{"compound": "Al1 Ga1 Sb2", "space_group": "R3m, no. 160", "system": "(0001)-plane biaxial strain: +1.2%", "method": "PET-OMAD-S (machine-learned potential)", "minimum optical phonon frequency ω_min at the Γ point (imaginary modes negative) [cm⁻¹]": 48.78}
{"compound": "Al2AsSb", "space_group": "R3m", "system": "-1% biaxial strain in the (11-20) plane", "method": "PET-OMAD-S (machine-learned potential)", "E(ε) − E(0) [meV per atom]": 1.820, "half-trace of the in-plane stress tensor (compression negative) [GPa]": -1.151}
{"compound": "Ge1 O4 Si1", "space_group": "P1, no. 1", "system": "C2 configuration, 75% heteroatomic pairs", "method": "PBE+D3(BJ)", "calculated energy gap [eV]": 4.3}
{"compound": "Ge1 Si5 W3", "space_group": "Fmm2, no. 42", "system": "at 2.5 GPa", "method": "PBEsol", "remark": "doubtful", "average DOS within approximately ±0.2 eV of the Fermi level [states/eV per atom]": 0.094}
{"compound": "cubic HfO2", "space_group": "Fm-3m", "method": "r²SCAN", "average volume per atom [Å3/atom]": 11, "experiment": "volume 11.15 Å³/atom (diffraction)"}
{"compound": "NaAlNBr", "space_group": "R3m", "system": "at 3 GPa", "method": "PBEsol", "ΔV/V0 [%]": -12.18}
{"compound": "W2S3Se", "space_group": "Cm", "system": "+1% biaxial strain in the (100) plane", "method": "PBE0", "remark": "doubtful: it includes the strain energy of another functional's geometry", "E(ε) − E(0) [meV per atom]": 2.641}
{"compound": "Ag1 I3 K1 Na1", "space_group": "Pmm2, no. 25", "method": "PBE+D3", "average volume per atom [Å3/atom]": 40}